C₃₀H₁₅IN₉ (space group P1), P = 1 GPa; r2SCAN+D3(BJ) (remark: doubtful: the cell isn't fully relaxed); volume per atom 11.1 Å³ per atom; vs measured: C30H15IN9 (P1) at ambient pressure: volume = 12.37 Å³/atom (298 K, diffraction)
LaO₃Y (space group R3̄); DFT (PBEsol); volume per atom 15.7 Å³ per atom
Ag₃GdIn₃Y₂ (space group Amm2), -0.5% biaxial strain parallel to (001); DFT (PBEsol); volume per atom 22.5 Å³ per atom
B₄CoFe₂Ni (space group Amm2), +0.5% biaxial strain parallel to (010); PET-OMat-S (machine-learned potential); volume per atom 7.9 Å³ per atom
Y3Pd2Al7 (space group R-3m), +1% uniaxial strain along [0001]; MACE-MPA-0 (machine-learned potential); volume per atom 19.1 Å³ per atom
Bi₂Te₃ (space group R3̄m); r2SCAN meta-GGA; volume per atom 33.6 Å³ per atom; vs measured: volume = 33.95 Å³/atom (diffraction)
CTe₂ (space group P4₂/mnm); rVV10; volume per atom 35.1 Å³ per atom
Ni₃Pd₈Pt (space group P1), uniaxial strain ε = +1.6% along [100]; DFT (PBEsol); volume per atom 13.8 Å³ per atom
AgFe₈ (space group I4/mmm), -3.6% biaxial strain parallel to (001); EAM (force field); volume per atom 12.0 Å³ per atom
Ag₃PS₄ (space group P4̄3m); vdW-DF-cx; volume per atom 21.7 Å³ per atom; vs measured: Ag3PS4 (Pmn21): volume = 21.32 Å³/atom (diffraction)
Co₂P₂U (space group P4/nmm); HSE06 hybrid DFT (remark: doubtful); volume per atom 13.8 Å³ per atom
Y3Cu4Al2 (space group C2/m); DFT (PBEsol); volume per atom 18.6 Å³ per atom
Al₂As₃In₂N (space group P3m1); GAM; volume per atom 23.7 Å³ per atom
IrNi4Ag3 (space group P3m1); DFT (PBEsol); volume per atom 13.4 Å³ per atom
PoSZr (space group Pnma), uniaxial strain ε = +1% along [100]; DFT-LDA; volume per atom 26.0 Å³ per atom
C₁₀H₁₀Cl₄N₂Pt (space group C2/m); rVV10; volume per atom 11.6 Å³ per atom; vs measured: volume = 11.74 Å³/atom (173 K, diffraction)
GaHf₂Mn₃ (space group R3̄m), P = 20 GPa; r2SCAN-L; volume per atom 13.2 Å³ per atom
CaINSr (space group P6̄m2); HSE06 hybrid DFT; volume per atom 24.8 Å³ per atom
CaRhSe₃ (space group Cmcm); SevenNet-l3i5 (machine-learned potential); volume per atom 21.7 Å³ per atom
Ru8Ga (space group I4/mmm); HSEsol; volume per atom 13.2 Å³ per atom
Nb2Co2SiGe (space group P-4m2), -2.4% uniaxial strain along [001]; DFT (PBEsol); volume per atom 14.5 Å³ per atom
Pd₈Tl (space group I4/mmm); GFN1-xTB (tight binding); volume per atom 16.5 Å³ per atom
MoP (space group P6₃/mmc); r2SCAN meta-GGA; volume per atom 14.5 Å³ per atom; vs measured: MoP (P-6m2): volume = 14.35 Å³/atom (diffraction)
AlAs₄BGa₆N₄ (space group P1); DFT (PBEsol); volume per atom 15.5 Å³ per atom
NiPdSi₂ (space group P4mm); r2SCAN meta-GGA; volume per atom 12.8 Å³ per atom
InO (space group P41212); r2SCAN meta-GGA; volume per atom 22.0 Å³ per atom
TiW3Co8 (space group P-4m2); r2SCAN meta-GGA; volume per atom 12.3 Å³ per atom
Pb₄SSe₂Te (space group R3m), R3m site ordering, fraction of unlike pairs = 10%; r2SCAN meta-GGA; volume per atom 30.0 Å³ per atom
Lu₆O₁₂Te (space group R3̄); DFT (PBEsol); volume per atom 12.7 Å³ per atom
P₂PbSi (space group I4̄2d); DFT (PBEsol); volume per atom 21.7 Å³ per atom
Cs₄KP₂Rb (space group P6̄m2); DFT (PBEsol); volume per atom 40.9 Å³ per atom
AsGa₃InPSb₂ (space group I2₁2₁2₁); r2SCAN meta-GGA; volume per atom 26.5 Å³ per atom